DFT results

rVV10 gives Nb3SeS8 [C2/m] (remark: without LO-TO splitting) a highest zone-center phonon frequency of 352 cm⁻¹.
DFT-PBEsol predicts that Y2ZnF8 [C2/m] (remark: without LO-TO splitting) has a highest zone-center phonon frequency of 573 cm⁻¹.
DFT-PBEsol predicts that In5AlAs3Bi3 [P3m1] (-1% uniaxial strain along [11-20]) (remark: without LO-TO splitting) has a highest zone-center phonon frequency of 334 cm⁻¹.
DFT-PBEsol gives Sc6As2PSe3 [C2/m] (+2.4% uniaxial strain along [100], other dimensions held) (remark: without LO-TO splitting) a highest zone-center phonon frequency of 305 cm⁻¹.
DFT-PBEsol gives Cu3Rh2Mo3 [P-4m2] (remark: without LO-TO splitting) a highest zone-center phonon frequency of 235 cm⁻¹.
HISS+SOC predicts that AgLi5 [P-62m] (remark: without LO-TO splitting) has a highest zone-center phonon frequency of 359 cm⁻¹.
SevenNet-l3i5 (machine-learned potential) predicts that Ag2LaSrGe2 [P-3m1] (remark: without LO-TO splitting) has a highest zone-center phonon frequency of 161 cm⁻¹.
DFT-PBEsol predicts that Nb4AlC2P [P-6m2] (remark: without LO-TO splitting) has a highest zone-center phonon frequency of 636 cm⁻¹.
DFT-PBEsol predicts that Al3GaInP5 [Imm2] (remark: without LO-TO splitting) has a highest zone-center phonon frequency of 460 cm⁻¹.
SevenNet-0+D3(BJ) (machine-learned potential) predicts that SnMgSeO6 [P312] (remark: without LO-TO splitting) has a highest zone-center phonon frequency of 640 cm⁻¹.
MACE-MPA-0 (machine-learned potential) predicts that InSb-IV [Cmcm] (+2.4% uniaxial strain along [001], other dimensions held) (remark: doubtful: it relaxed to a cell whose proportions differ from the given one's by over 8%; without LO-TO splitting) has a highest zone-center phonon frequency of 131 cm⁻¹. Measurements on unstrained InSb (zinc blende, F-43m) find a highest zone-centre phonon of 180 cm⁻¹ (Raman spectroscopy).
DFT (LDA) predicts that Cd2Ge [Fm-3m] (remark: without LO-TO splitting) has a highest zone-center phonon frequency of 135 cm⁻¹.
PET-MAD-S 1.6 (machine-learned potential) gives Ca4GeS5 [I4] (remark: without LO-TO splitting) a highest zone-center phonon frequency of 254 cm⁻¹.
PET-OMat-S (machine-learned potential) gives Al4Ga3InSr2Ba2 [I4mm] (remark: without LO-TO splitting) a highest zone-center phonon frequency of 243 cm⁻¹.
MACE-MPA-0 (machine-learned potential) gives CsCl-type LaAg [Pm-3m] (remark: without LO-TO splitting) a highest zone-center phonon frequency of 92 cm⁻¹.
DFT-PBEsol gives AuAgBa2Sb2 [Pc] (+0.5% axial strain in the [100] direction) (remark: without LO-TO splitting) a highest zone-center phonon frequency of 167 cm⁻¹.
SevenNet-0 (machine-learned potential) predicts that CaSiF6 [Fm-3m] (remark: without LO-TO splitting) has a highest zone-center phonon frequency of 682 cm⁻¹.
DFT-r2SCAN gives MoWNbTa [I4/mmm] (under biaxial strain of -0.5% in the (001) plane) (remark: without LO-TO splitting) a highest zone-center phonon frequency of 251 cm⁻¹.
r2SCAN+rVV10 gives Pt2WSe4Te2 [C2/m] (remark: without LO-TO splitting) a highest zone-center phonon frequency of 208 cm⁻¹.
PET-OMat-S (machine-learned potential) gives KCoO2 [P4/nmm] (-2% biaxial strain in the (001) plane) (remark: not the ground state; without LO-TO splitting) a highest zone-center phonon frequency of 734 cm⁻¹.
GFN1-xTB (tight binding) gives InGaPAs [P3m1] (-0.8% biaxial strain in the (10-10) plane) (remark: without LO-TO splitting) a highest zone-center phonon frequency of 385 cm⁻¹.
DFT-PBEsol predicts that CaHgCl2 [R-3m] (remark: without LO-TO splitting) has a highest zone-center phonon frequency of 268 cm⁻¹.
DFT-r2SCAN gives InAl3P2Sb2 [C2] (on the lattice of InGa3P2Sb2) (remark: without LO-TO splitting) a highest zone-center phonon frequency of 428 cm⁻¹.
DFT (LDA) gives Sr2TeBr2 [R-3m] (remark: without LO-TO splitting) a highest zone-center phonon frequency of 162 cm⁻¹.